Calculated properties

## In2PbP2 (Cmcm), +0.8% uniaxial strain along [100]
GGA-PBE results
strain energy: 0.557 meV atom⁻¹
uniaxial stress (+ tensile, − compressive): 0.857 GPa

## AgNiSb2 (P-3m1)
PET-OMat-S (machine-learned potential) results
bulk modulus B: 81 GPa

## PCl5 (phosphorus pentachloride) (P21/c)
PBE+D3(BJ) results
electron band mass: 1.47 m_e

## CuAu-ordered Ga2SbAs (P-4m2), +1% biaxial strain in the (001) plane
GGA-PBE results
computed band gap Eg: 0.00 eV
measured: unstrained GaAs0.5Sb0.5 (alloy, F-43m): band gap 0.81 eV

## Cu2CdSnO4 (P-3m1), +3.6% shear strain between [1-100] and [11-20]
GGA-PBEsol results
remark: doubtful
net magnetic moment μ: 0.08 Bohr magnetons per atom

## LuSiGeTaO8 (I-4m2)
HSE results
computed band gap Eg: 5.13 eV

## SnSi3O8 (C2)
GGA-PBE results
orientationally averaged effective hole mass (harmonic average): 3.758 m_e

## HfTaMoC3 (C2/c)
DFT-LDA results
remark: doubtful: it includes the strain energy of another functional's geometry
energy per atom referenced to the Imm2 atomic arrangement: 0.555 meV atom⁻¹

## rocksalt scandium arsenide (Fm-3m)
PET-MAD-S 1.6 (machine-learned potential) results
remark: without LO-TO splitting
top zone-centre optical mode: 223 cm^-1

## HfZrNbN3 (I4mm), -2% biaxial strain in the (110) plane
MACE-MPA-0 (machine-learned potential) results
V/N: 11.4 Å³/atom

## Sc2AlInN4 (Pmm2), -1.6% biaxial strain in the (001) plane
SevenNet-l3i5 (machine-learned potential) results
V/N: 11.0 Å³/atom

## Li6NAs (P-6m2)
RPBE results
orientationally averaged effective hole mass (harmonic average): 0.433 m_e

## In3GaP2As2 (Cm), +1% uniaxial strain along [010]
r²SCAN results
distance from indium to the furthest atom in its first coordination sphere: 2.644 Å
avg. transverse strain εT: -0.262 %

## Ge2ZrTiO6 (R3m), +1.2% uniaxial strain along [0001]
GGA-PBEsol results
unit-cell edge length a: 5.619 Å
cell length c: 14.43 Å
density ρ: 4.801 g/cm3
average nearest-neighbor distance: 1.944 Å
d_min(Zr–first shell): 1.983 Å
distance from zirconium to the furthest atom in its first coordination sphere: 2.239 Å

## MgZnO2 (Pmn21), +0.8% biaxial strain in the (001) plane
GGA-PBE results
V/N: 12.4 Å³/atom

## Ga2Al3Sb2As3 (Cm)
GGA-PBE results
electron band mass: 0.05 m_e

## H2GeMoO6 (R-3)
GGA-PBE results
density ρ: 5.378 g/cm3
average nearest-neighbor distance: 1.549 Å
unit-cell edge length a: 4.564 Å
cell length c: 13.69 Å
average distance from the Ge site to its 6 nearest neighbors: 1.931 Å

## C15 CaPd2 (Fd-3m), at 12 GPa
r²SCAN results
V/N: 17.2 Å³/atom

## GeSn3O8 (C2/m)
rigid-ion Morse (force field) results
V/N: 11.3 Å³/atom

## lonsdaleite germanium, started as lonsdaleite
GGA-PBEsol results
remark: doubtful
elastic modulus C33: 145.0 GPa

## ZnGaAlO4 (Imma), +2.4% biaxial strain in the (001) plane, other dimensions held
GGA-PBEsol results
electron band mass: 0.27 m_e

## montroydite (mercuric oxide)
PBE+D3(BJ) results
remark: doubtful
unit-cell parameter b: 5.573 Å
average nearest-neighbor distance: 2.066 Å
d_min(Hg–first shell): 2.066 Å
distance from mercury to the furthest atom in its first coordination sphere: 2.072 Å
measured: a = 6.613, b = 5.521, c = 3.522 Å (diffraction, on the paper's own axes)

## PbCdI4 (P3m1)
PBE+D3(BJ) results
remark: without LO-TO splitting
top zone-centre optical mode: 136 cm^-1

## BaSrBi6 (P4/mmm)
GGA-PBE results
remark: doubtful
average DOS within approximately ±0.2 eV of the Fermi level: 0.547 states/eV per atom

## PbGeO4 (Cmmm)
DFT-LDA results
remark: without LO-TO splitting
top zone-centre optical mode: 731 cm^-1

## In3Al3N2Sb4 (P3m1)
MACE-MPA-0 (machine-learned potential) results
lowest q = 0 optical phonon frequency ν_opt (minus sign if imaginary): -54.89 cm^-1

## GaAlP2 (P-4m2), -0.8% biaxial strain in the (100) plane
GGA-PBEsol results
orientationally averaged effective hole mass (harmonic average): 0.275 m_e
strain energy: 1.554 meV atom⁻¹
average of the two in-plane principal stresses (tension taken as positive): -1.458 GPa

## Pd3Au3Sn2 (Pmm2), -1.6% biaxial strain in the (001) plane
r²SCAN results
computed band gap Eg: 0.00 eV

## TiSiN2O (Cc), +2.4% biaxial strain in the (010) plane
GGA-PBEsol results
computed lowest direct band-gap energy E_dir: 2.377 eV

## NbW3Se5Te3 (Cm), +3% biaxial strain in the (100) plane
rev-vdW-DF2 results
remark: doubtful
average DOS within approximately ±0.4 eV of the Fermi level: 0.295 states/eV per atom

## CdI2-type iron(II) bromide, +1% uniaxial strain along [11-20]
rev-vdW-DF2 results
V/N: 24.3 Å³/atom
measured: unstrained FeBr2 (P-3m1): volume 25.63 Å³/atom (293 K, diffraction)

## Sn2NCl (R-3m)
PET-OMAD-S (machine-learned potential) results
lowest q = 0 optical phonon frequency ν_opt (minus sign if imaginary): -45.93 cm^-1